First-principles data

Task: estimate the DFT (PBE) result for CdZnSSe (P3m1) (-3% biaxial strain in the (0001) plane).
Answer: calculated band gap 0.47 eV
As measured, Cd0.5Zn0.5S0.5Se0.5 (wurtzite, P63mc) has a band gap of 2.45 eV (film, 300 K, optical transmission).

Task: estimate the DFT (PBE) result for BaCdFeH6 (F-43m) (remark: doubtful).
Answer: directionally averaged hole effective mass (harmonic mean) 7.236 m₀

Q: What does SevenNet-l3i5 (machine-learned potential) give for CaBe₂CS (P3m1) (+3.6% biaxial strain in the (0001) plane, other dimensions held)?
A: The strain-induced change in total energy is 23.87 meV/atom and the ⟨σ∥⟩ (tension positive) is 7.414 GPa.

Q: What does DFT (PBEsol) give for WAl4 (Cm) (-0.5% uniaxial strain along [001])?
A: The electronic density of states near the Fermi level (within about 0.4 eV) is 0.281 states/eV per atom, the strain-induced change in total energy is 0.304 meV/atom and the applied uniaxial stress (σ > 0 for tension) is -1.120 GPa.

Q: What does DFT (PBE) give for TaMo intermetallic (Cmmm) (+3.6% shear strain between [100] and [010]) (remark: without LO-TO splitting)?
A: The highest-frequency Γ mode without LO–TO splitting is 215 cm⁻¹.

Q: What does GFN1-xTB (tight binding) give for aluminum indium phosphide (Al₃InP₄) (P4̄3m) (+1% biaxial strain in the (001) plane, other dimensions held) (remark: without LO-TO splitting)?
A: The highest-frequency Γ mode without LO–TO splitting is 346 cm⁻¹.

Q: What does PET-MAD-S 1.6 (machine-learned potential) give for sodium niobium sulfide (NaNbS₂) (P6₃/mmc) (-3.6% biaxial strain in the (10-10) plane)?
A: The strain-induced change in total energy is 24.73 meV/atom and the ⟨σ∥⟩ (tension positive) is -6.613 GPa.

Q: What does DFT (PBEsol) give for BN (Fmm2) (-2.4% biaxial strain in the (010) plane)?
A: The calculated band gap is 3.43 eV.
Measurements on unstrained BN (hexagonal, P63/mmc) find a band gap of 5.9 eV (direct).

Q: What does r2SCAN meta-GGA give for gallium selenide (GaSe) (I4/mcm) (+1.2% uniaxial strain along [110])?
A: The strain-induced change in total energy is 0.342 meV/atom and the applied uniaxial stress (σ > 0 for tension) is 0.536 GPa.

Task: estimate the DFT (PBE) result for GeSiCSn (P3m1) (at 8 GPa) (remark: doubtful: the average over energy may be far from the value at the Fermi level itself, and can even change the other way).
Answer: electronic density of states near the Fermi level (within about 0.4 eV) 0.197 states/eV per atom

Task: estimate the rev-vdW-DF2 result for WMoSe4 (P21/m).
Answer: calculated band gap 0.00 eV
When Mo0.5W0.5Se2 (monolayer, P63/mmc) is measured, the optical gap is 1.65 eV (monolayer, 12 K, photoluminescence).

Q: What does PET-OMat-S (machine-learned potential) give for barium silver antimonide (Ba₂AgSb) (Fm3̄m) (+2.25% shear strain between [110] and [001])?
A: The strain-induced change in total energy is 0.810 meV/atom and the stress in shear is 0.320 GPa.

Task: estimate the SevenNet-0 (machine-learned potential) result for a 2D form of tin telluride (SnTe) (remark: doubtful; without LO-TO splitting).
Answer: highest-frequency Γ mode without LO–TO splitting 132 cm⁻¹

Task: estimate the DFT (PBE) result for yttrium scandium indium nitride (Y₂ScInN₄) (R3m) (+1% biaxial strain in the (11-20) plane, other dimensions held) (remark: doubtful).
Answer: me* 0.38 m₀

Q: What does DFT (PBE) give for indium gallium telluride (In₃GaTe₄) (I422) (at 1.5 GPa)?
A: The cell volume per atom is 30.0 Å^3/atom.

Task: estimate the DFT (PBEsol) result for tungsten molybdenum nitride (W₄MoN₅) (P6̄m2) (-1% biaxial strain in the (0001) plane).
Answer: out-of-plane strain ε⊥ for the (0001) orientation 0.690 %

Task: estimate the PET-MAD-S 1.6 (machine-learned potential) result for TlNbCGe (R3m) (remark: without LO-TO splitting).
Answer: highest-frequency Γ mode without LO–TO splitting 619 cm⁻¹

Q: What does DFT-LDA give for PdNiGeSi (Pm) (+1.8% shear strain between [100] and [010])?
A: The mean NN distance is 2.336 angstrom, the smallest first-neighbour distance of germanium is 2.355 angstrom and the longest Ge bond length in the first coordination shell is 2.805 angstrom.

Task: estimate the DFT (PBE) result for BeSc₃PS₄ (P4̄3m).
Answer: cell volume per atom 19.7 Å^3/atom

Task: estimate the DFT (PBEsol) result for indium gallium nitride (InGa₂N₃) (P3m1) (+1% biaxial strain in the (0001) plane).
Answer: strain-induced change in total energy 2.187 meV/atom and ⟨σ∥⟩ (tension positive) 3.241 GPa

Q: What does PET-OMAD-S (machine-learned potential) give for BaZrGe₂Si₂ (Imm2)?
A: The cell volume per atom is 21.6 Å^3/atom.

Task: estimate the PET-OMat-S (machine-learned potential) result for europium nickel gallium silicide (EuNi₂GaSi) (I4mm).
Answer: B0 91 GPa

Task: estimate the PET-OMAD-S (machine-learned potential) result for GaAlNP (P3m1).
Answer: GH 46.02 GPa, polycrystalline Young's modulus (Hill) 121.1 GPa, elastic constant C11 156.1 GPa, elastic constant C12 77.64 GPa, elastic constant C13 71.26 GPa and elastic constant C33 253.9 GPa

Task: estimate the DFT (PBE) result for In (Pm-3m).
Answer: electronic density of states near the Fermi level (within about 0.2 eV) 0.560 states/eV per atom, avg. Fermi velocity vF 13.10 10⁵ m/s, elastic constant C11 73.22 GPa, elastic constant C12 13.97 GPa and elastic constant C44 -5.61 GPa